DFT results

Compound, Space group, System, Functional, Remark, Result, experiment
Ga₄Se₃S₅, P1, "+2.4% biaxial strain in the (001) plane, other dimensions held", GGA-PBEsol, without LO-TO splitting, highest zone-center phonon frequency 377 cm-1, -
Mg₂ZnSeTe₂, I4̄m2, -, HSE, -, formation energy -1.01 eV/atom, -
ZnIn₂, I4/mcm, -, r²SCAN, "doubtful: the k-mesh, or the interpolation on it, may be too coarse", lattice constant a 6.935 Å; lattice constant c 5.509 Å, -
CaTiPt₂Ge, I4̄m2, -, revTPSS, -, formation energy -0.77 eV/atom, -
Cu₃BiSe₄, I4̄2m, -, optB88-vdW, -, density of states within about 0.4 eV of the Fermi level 0.587 states/eV per atom, -
Cd₄BeSeTe₄, I4̄m2, -, SOGGA, -, calculated band gap 0.82 eV, -
Fe₂O₅, C2/m, -, PET-OMat-S (machine-learned potential), not the ground state, bulk modulus 66 GPa, -
Ba₃Zn₂P₄, C2/m, -, HSE, -, calculated smallest direct gap 0.358 eV; shear modulus (Hill average) 31.63 GPa; Young's modulus (Hill average) 77.99 GPa; Poisson's ratio (Hill average) 0.233; longitudinal speed of sound in a polycrystal 4.372 km/s; transverse speed of sound in a polycrystal 2.580 km/s, -
W₃VC₄, P6̄m2, -, GGA-PBEsol, -, lowest optical phonon at the zone centre (negative if imaginary) 109.9 cm⁻¹; resistivity from phonons at 300 K (in the basal plane) 23.17 μΩ cm; resistivity from phonons at 300 K (along c) 90.83 μΩ cm; electron-phonon coupling constant λ 0.342; electrons' mean free path at 300 K 7.506 nm, -
Al3InTe4, I-42m, -, LDA, -, formation energy -0.11 eV/atom, -
PbMgZn₂Se₂Te₂, Cm, -, v2-sregTM, -, calculated smallest direct gap 1.656 eV, -
Hg₄Zn₂S₃Se₃, P3m1, "-2.25% biaxial strain in the (0001) plane, other dimensions held", HSE, -, "calculated smallest direct gap 0.432 eV; energy relative to the unstrained cell 10.67 meV/atom; mean in-plane stress, positive in tension -3.101 GPa", -
NaLa2NbO6, R3, -, GW (G0W0@HSE06), -, calculated band gap 5.92 eV, -
MnHfF6, Fm-3m, -, HSE, -, lowest optical phonon at the zone centre (negative if imaginary) 26.93 cm⁻¹, -
Ti₂Se, P6₃/mmc, -1.2% biaxial strain in the (0001) plane, LAK, -, volume 17.9 Å³/atom, unstrained Ti2Se (Pnnm): volume 16.46 Å³/atom (diffraction)
Ti₄Co₃Cu, Pmmm, +4.5% shear strain between [100] and [010], r²SCAN, doubtful, density of states within about 0.2 eV of the Fermi level 0.614 states/eV per atom; spin polarisation near the Fermi level 43.21 %; largest spin moment on one atom 1.463 μB; energy relative to the unstrained cell 7.760 meV/atom; shear stress 4.046 GPa, -
BiInO₃, Pna2₁, +1.2% biaxial strain in the (001) plane, HSE, -, calculated band gap 4.19 eV, -
Ta₂Ti₂GeSi, P4mm, +0.75% shear strain between [110] and [001], r²SCAN, without LO-TO splitting, highest zone-center phonon frequency 420 cm-1, -
BaGa₂S₂Te₂, Cccm, -, GGA-PBEsol, -, transverse speed of sound in a polycrystal 1.837 km/s; elastic Debye temperature 195.5 K, -
SnPbGe3Si3, Pm, -, r²SCAN, -, lattice constant a 5.872 Å; lattice constant b 4.121 Å; lattice constant c 8.244 Å; density 5.229 g/cm³; mean distance to the nearest neighbour 2.474 Å; β of the conventional cell 90.24 °, -
Ta₂NbMo₅, C2/m, -, MACE-MPA-0 (machine-learned potential), -, formation energy -0.09 eV/atom, -
Al₄PAs₂Sb, R3m, +3% uniaxial strain along [0001], GFN1-xTB (tight binding), -, "energy relative to the unstrained cell 6.282 meV/atom; uniaxial stress, positive in tension 3.042 GPa", -
VMo₂N₃, R32, -, r²SCAN, -, density of states within about 0.4 eV of the Fermi level 0.520 states/eV per atom; shear modulus (Hill average) 220.7 GPa; Young's modulus (Hill average) 551.4 GPa; highest zone-centre vibration of the computed cell 601.6 cm⁻¹; energy of mixing from MoN and VN in the P-6m2 structure -26.92 meV/atom; Poisson's ratio (Hill average) 0.249, -
CsCl-type CoSi, Pm3̄m, +6.75% shear strain between [001] and [110], r2SCAN+SOC, -, "density of states within about 0.2 eV of the Fermi level 0.566 states/eV per atom; largest spin moment on one atom 0.920 μB; largest orbital moment on one atom, in size 0.017 μB", -